Calculated properties

Task: estimate the r²SCAN+rVV10 result for NaCl-type dysprosium bismuthide (remark: 4f levels left out).
Answer: calculated bandgap energy 0.00 eV
Measurements on DyBi (Fm-3m) find a band gap of 0 eV (metallic, no gap).